Simulation summary

Zr8N7(221) surface (space group C2/m, #12) / r2SCAN meta-GGA / surface energy σ 1.63 J/m2
CsBiTe2 (space group R-3m), (10-14) surface / r²SCAN+rVV10 / ionization potential (IP) 4.46 eV
Ca5ZnO6 (space group P4/mmm, #123) / r2SCAN meta-GGA / ΔEf -2.90 eV atom⁻¹
ZnBe3Te4(102) surface (space group I-42m, #121), slab: large / the study of adsorption in HSE06+D4 (starting from r²SCAN+rVV10's structures) / E_ads of CO (HSE06+D4) -0.90 eV
Mn3SnN antiperovskite / r2SCAN meta-GGA (remark: the magnetic order is undecided) / largest atomic magnetic moment 3.31 μ_B / saturation magnetic polarisation Js 0.61 T / Fermi-level spin polarization magnitude 19 % / lowest energy among non-FM spin configurations, referenced to FM -195 meV per magnetic atom; vs expt.: ordered moment = 2.5 μB (powder, for Mn, 250 K, neutron diffraction), saturation moment per atom = 0.396 μB (perovskite, ferromagnetic, per Mn atom)
Mg3Al2Si3O12 (space group Ia-3d, #230) / r2SCAN meta-GGA / G 94 GPa / Young's modulus E 239 GPa; vs expt.: shear modulus = 92 GPa (295 K, Voigt-Reuss-Hill average of measured elastic constants)
CsGdHgTe3 (space group Cmcm, #63) / r²SCAN+rVV10 / conduction-band density of states effective mass 0.36 m0 / m*_DOS,h 0.74 m0 / smallest vertical gap to the next band up among states near the conduction band edge 0.23 eV / minimum directional electron effective mass 0.23 m0 / electron effective mass in the heaviest direction 0.75 m0 / energy of the lowest opposite-spin conduction state above the conduction band minimum 0.00 eV
Hg12Cd11NiO24 (space group C2/m) / r2SCAN meta-GGA / cell volume per atom 15.9 Å3/atom
CaCuIn2(130) surface (space group Cmcm, #63) / r2SCAN meta-GGA / work function φ 3.60 eV
K3V5O14 (space group P31m) / r2SCAN meta-GGA / ΔEf -2.56 eV atom⁻¹
CdAs2O6(10-11) surface (space group P-31m, #162), on: cation / r2SCAN meta-GGA / Ead of NH3 on a metal(loid) cation -1.37 eV
trigonal LaSc3(BO3)4 / HSE06 hybrid DFT / calculated smallest direct band-gap energy Eg,dir 6.50 eV / theoretical density 3.80 g/cc / E_hull (compound itself excluded from the hull) -11 meV/atom; vs expt.: LaSc3(BO3)4 (phase not stated): density = 3.8 g/cm³ (single crystal)
Sc3Ti5N8 (space group R-3m, #166) / r²SCAN+rVV10 / theoretical density 5.03 g/cc / E_hull (compound itself excluded from the hull) 8 meV/atom / atomization energy per atom 6.83 eV atom⁻¹ / electronic DOS g(EF) 0.35 per eV per atom
PbNi2V2O8 (space group I41cd, #110) / r²SCAN+U / net spin moment 0.00 μB/atom
RaTiO3 (space group R3m, #160) / DD-RSH-CAM with spin-orbit coupling / calculated band gap 5.28 eV
BaMg2GaSi(112) surface (space group I4mm, #107) / r2SCAN meta-GGA / adsorption energy of intact H2 (r²SCAN) -0.08 eV
PdIn36Te17Se18 (space group P3m1, #156) / r²SCAN+rVV10 / net spin moment 0.00 μB/atom
Sr3Al2As4 (space group C2/c, #15) / an estimate of Ce³⁺'s light (r²SCAN+U ΔSCF and a learned potential's force constants, scaled to measurement) / predicted energy of the 5d–4f luminescence of Ce³⁺ 1.94 eV
Gd7YNb8O32 (space group C2, #5) / r2SCAN meta-GGA (remark: the magnetic order is undecided) / largest atomic magnetic moment 6.88 μ_B / saturation magnetic polarisation Js 0.13 T / lowest energy among non-FM spin configurations, referenced to FM -1 meV per magnetic atom
ErCrF6 (space group Fm-3m, #225), ion: F, by: vacancy, directions: 1 / a search for hops corrected in HSE06 (with a learned potential, which alone relaxed some or all structures) / HSE06 migration energy for vacancy-mediated F diffusion along the most favorable pathway 0.782 eV
Ga4TeSe3 (space group Cm, #8) / r²SCAN+rVV10 / theoretical density 5.12 g/cc / E_hull (compound itself excluded from the hull) 13 meV/atom / atomization energy per atom 3.44 eV atom⁻¹
Mg5Tc2 (space group P63/mmc, #194) / r2SCAN meta-GGA / ΔEf 0.24 eV atom⁻¹
Y5AgTe4(110) surface (space group I4/m, #87) / r²SCAN+rVV10 / surface energy σ 0.78 J/m2
TlAgTe (space group Pnma, #62) / DD-r²SCANH with spin-orbit coupling / calculated band gap 0.89 eV